Q: What does LDA give for PdTi2Ge2 (P4/mbm)?
A: The N(E) within ~0.4 eV of EF is 0.709 states/eV per atom.

Task: estimate the HSE06 result for a (110) thin film of ZrAu2Ga (thickness of about 9 Å, with substitution of the outermost Au by Pd).
Answer: calculated Eg 0.00 eV

Task: estimate the PBEsol result for Sc_Ca in CaMgNiGe2 (I-4m2) (1-in-5 replacement).
Answer: N(E) within ~0.4 eV of EF 0.392 states/eV per atom

Q: What does HSE12 give for an In5As2Sb3(010) slab (Cm) (9.0 Å slab) (remark: doubtful: it includes the strain energy of another functional's geometry)?
A: The surface energy per unit area is 0.45 J m⁻².

Q: What does HISS give for TaMoS3Te (Imm2)?
A: The N(E) within ~0.4 eV of EF is 0.229 states/eV per atom.

Q: What does HSE06 give for Cd12Zn4S4AsSe11 (P3m1) (remark: doubtful: the cells may be in different spin or electronic states, so their differences needn't come from the stated change)?
A: The calculated widest DOS gap near the Fermi level EF is 1.069 eV.

Q: What does RS-DDH give for KNa2YCl6 (R3)?
A: The calculated widest DOS gap near the Fermi level EF is 8.754 eV and the calculated energy gap between occupied and unoccupied states is 8.754 eV.

Task: estimate the HSE06 result for Bi_Ge in Mo3Ge2Si4 (I4/mmm) (dopant: Bi, 25%).
Answer: N(E) within ~0.4 eV of EF 0.158 states/eV per atom

Q: What does PET-OMat-S (machine-learned potential) give for Mg2Cd2AsSe2I (P1)?
A: The formation energy from the elements is -0.73 eV/atom.

Q: What does HSE06 give for a SrTeF6(100) slab (C2/m) (8.9 Å slab)?
A: The ionization potential is 8.35 eV.

In experiments on AgF2 (alpha-AgF2, Pbca), the band gap is 2.2 eV (ceramic, spectroscopic ellipsometry).
Q: What does r2SCAN give for AgF2 (Pbcn)?
A: The calculated Eg is 0.00 eV.

Task: estimate the PBEsol result for neutral V_Cd (next to 4 Te) in Cd2Hg2STe3 (P3m1) (32-atom cell, μi = μi(pure element)) (remark: doubtful).
Answer: formation energy 1.97 eV

Task: estimate the PBEsol result for Li5CuO4 (C2/m).
Answer: ΘD (elastic) 624.7 K

Experimentally, BaNiO3 (P63/mmc) has a volume of 13.20 Å³/atom (diffraction).
Task: estimate the r2SCAN result for 2H-BaNiO3.
Answer: mean atomic volume 13.2 Å3/atom

Task: estimate the HSE06 result for Ga substituting for In in orthorhombic LaInO3 (Pnma) (25% Ga).
Answer: a-axis length 5.853 Å, lattice parameter b 8.145 Å, lattice parameter c 5.659 Å, mean dopant-site bond length (CN = 6) 2.032 Å and atomic volume change ΔΩ/Ω0 -3.620 %

Q: What does r²SCAN+rVV10 give for Sr_La in t-LaVO4 (1-in-6 replacement)?
A: The substitutional energy is 4.58 eV.